{"formula": "Hf2ZrVTe8", "sg": "P-3m1", "xc": "DFT-LDA", "net magnetization [Bohr magnetons per atom]": 0.1}
{"formula": "ScFeGe", "sg": "P-62m", "case": "(10-10) biaxial strain, ε = +1%", "xc": "DFT (PBE)", "remark": "doubtful", "net magnetization [Bohr magnetons per atom]": 0.6}
{"formula": "Cs2Rb2Mn2O5", "sg": "C2/c", "xc": "PBE+U", "net magnetization [Bohr magnetons per atom]": 0.7}
{"formula": "GdPdPb2", "sg": "Cmcm", "xc": "PBE+U", "net magnetization [Bohr magnetons per atom]": 0.0}
{"formula": "CoRuCu", "sg": "I4mm", "xc": "DFT (PBE)", "net magnetization [Bohr magnetons per atom]": 0.2}
{"formula": "PdNi3", "sg": "P4/mmm", "case": "-3.6% uniaxial strain along [110], other dimensions held", "experiment": "unstrained Ni0.75Pd0.25 (alloy, Fm-3m): saturation moment per atom = 0.59 μB", "xc": "DFT (PBE)", "net magnetization [Bohr magnetons per atom]": 0.6}
{"formula": "MnZn", "sg": "Pm-3m", "case": "on the lattice of AgZn", "xc": "r2SCAN meta-GGA", "net magnetization [Bohr magnetons per atom]": 2.0}
{"formula": "Ba2TiRuO6", "sg": "Pmm2", "xc": "DFT-LDA", "net magnetization [Bohr magnetons per atom]": 0.0}
{"formula": "Fe6Al2C", "sg": "P4/mmm", "xc": "DFT (PBE)", "net magnetization [Bohr magnetons per atom]": 1.1}
{"formula": "PbBiFeTiO6", "sg": "Imm2", "case": "(100) biaxial strain, ε = -1%", "xc": "DFT-LDA", "net magnetization [Bohr magnetons per atom]": 0.5}
{"formula": "spinel Mn ferrite", "experiment": "saturation moment per atom = 0.657 μB (spinel)", "xc": "r2SCAN meta-GGA", "net magnetization [Bohr magnetons per atom]": 0.7}
{"formula": "CoPtAl2", "sg": "P4/mmm", "xc": "revTPSS", "net magnetization [Bohr magnetons per atom]": 0.2}
{"formula": "B2 CoFe", "sg": "Pm-3m", "experiment": "saturation moment per atom = 2.35 μB (CsCl type (B2), atomically ordered)", "xc": "AM05", "net magnetization [Bohr magnetons per atom]": 2.3}
{"formula": "FeNi2Ge", "sg": "P4/mmm", "xc": "LDA (VWN)", "remark": "not the ground state", "net magnetization [Bohr magnetons per atom]": 0.6}
{"formula": "CuCo7", "sg": "P4/mmm", "xc": "DFT (PBEsol)", "remark": "doubtful", "net magnetization [Bohr magnetons per atom]": 1.4}
{"formula": "La2CoNiSe6", "sg": "R-3", "xc": "DFT (PBE)", "net magnetization [Bohr magnetons per atom]": 0.1}